ordered MoS0.75Te1.25 (Pm, monoclinic) by PET-OMAD-S+D3(BJ) (machine-learned potential) -> enthalpy of formation -0.53 eV atom⁻¹
CdZnSe2 (R3m) by MACE-MPA-0+D3(BJ) (machine-learned potential) -> enthalpy of formation -0.61 eV atom⁻¹
wurtzite BP (P6_3mc, hexagonal) by WC -> enthalpy of formation -0.44 eV atom⁻¹ [observed: BP (F-43m): formation enthalpy = -115.5 kJ/mol (298 K, fluorine combustion calorimetry)]
CaLaLi4Ge4 (C2/m, monoclinic) by GGA-PBE -> enthalpy of formation -0.54 eV atom⁻¹
Sr2Pr2Fe4O11 (Cmmm) by PBE+U -> enthalpy of formation -2.58 eV atom⁻¹
MgAl2N2F2 (F-43m, cubic) by SevenNet-0 (machine-learned potential) -> enthalpy of formation -1.73 eV atom⁻¹
B2 ZrRu (Pm-3m) by SevenNet-0 (machine-learned potential) -> enthalpy of formation -0.62 eV atom⁻¹ [observed: formation enthalpy = -137 kJ/mol, or -0.712 eV/atom (calorimetry)]
Sr2ZnOsO6 (Fm-3m, cubic) by GGA-PBEsol -> enthalpy of formation -1.99 eV atom⁻¹
PbMg3S4 (R3m, rhombohedral) by GGA-PBE -> enthalpy of formation -1.12 eV atom⁻¹
HfZrO4 (R-3m) by vdW-DF-cx (remark: doubtful: it includes the strain energy of another functional's geometry) -> enthalpy of formation -3.65 eV atom⁻¹
InAu2PbSn2 (R3m, rhombohedral) by RPBE (remark: doubtful: it includes the strain energy of another functional's geometry) -> enthalpy of formation -0.09 eV atom⁻¹
Sb4STe5 (Pm) by PBE+D3(BJ) -> enthalpy of formation -0.14 eV atom⁻¹
MgGa2SiO6 (P-6m2, hexagonal) by GGA-PBE -> enthalpy of formation -1.98 eV atom⁻¹
HfSiO4 (P2, monoclinic) by MACE-MPA-0 (machine-learned potential) -> enthalpy of formation -3.18 eV atom⁻¹ [observed: HfSiO4 (hafnon (zircon structure), I41/amd): formation enthalpy = -2050.6 kJ/mol (298 K, drop solution calorimetry)]
TiMoTe4 (P-6m2, hexagonal) by r2SCAN+SOC (remark: doubtful: it includes the strain energy of another functional's geometry) -> enthalpy of formation -0.48 eV atom⁻¹
ordered In0.5Ga0.5O (R3m, rhombohedral) by PBE+D3 -> enthalpy of formation -1.21 eV atom⁻¹
GeInSb3S7 (P3m1, trigonal) by optB86b-vdW (remark: doubtful: it includes the strain energy of another functional's geometry) -> enthalpy of formation -0.43 eV atom⁻¹
Co4NiGe (P-6m2, hexagonal) by LDA (remark: doubtful: it includes the strain energy of another functional's geometry) -> enthalpy of formation -0.01 eV atom⁻¹
Fe7CoMnNi5 (P4mm) by MACE-MPA-0 (machine-learned potential) -> enthalpy of formation -0.02 eV atom⁻¹
InGa3Al2N6 (Cm, monoclinic) by MACE-MPA-0 (machine-learned potential) -> enthalpy of formation -0.72 eV atom⁻¹
InAlPAs (P3m1, trigonal) by GGA-PBEsol -> enthalpy of formation -0.31 eV atom⁻¹
MnPtS2 (C2/m, monoclinic) by GGA-PBE -> enthalpy of formation -0.36 eV atom⁻¹
Co3RuSi4 (R3, rhombohedral) by optB88-vdW (remark: doubtful: it includes the strain energy of another functional's geometry) -> enthalpy of formation -0.45 eV atom⁻¹
CSnO4 (C2, monoclinic) by optB88-vdW -> enthalpy of formation -1.26 eV atom⁻¹
Rh2Ni (P-3m1) by GGA-PBEsol -> enthalpy of formation 0.05 eV atom⁻¹
TlAlPAs (P3m1) by GGA-PBEsol -> enthalpy of formation -0.11 eV atom⁻¹
WSeS (P-6m2, hexagonal) by PET-MAD-S 1.6+D3(BJ) (machine-learned potential) -> enthalpy of formation -0.81 eV atom⁻¹
SbSeS (C2/m, monoclinic) by vdW-DF-C09 -> enthalpy of formation -0.33 eV atom⁻¹
Sc4CdPb (P-6m2, hexagonal) by SevenNet-0 (machine-learned potential) -> enthalpy of formation -0.31 eV atom⁻¹
ThPt2Ge2 (I4/mmm, tetragonal) by r²SCAN -> enthalpy of formation -0.87 eV atom⁻¹
LuGa2AlO6 (R3, rhombohedral), ordered R3 structure with 54% unlike-atom pairs by PBE+D3 (remark: doubtful: it includes the strain energy of another functional's geometry) -> enthalpy of formation -2.53 eV atom⁻¹
ordered In0.75Ga0.25N (Pm, monoclinic) by GGA-PBE (remark: doubtful: it includes the strain energy of another functional's geometry) -> enthalpy of formation 0.03 eV atom⁻¹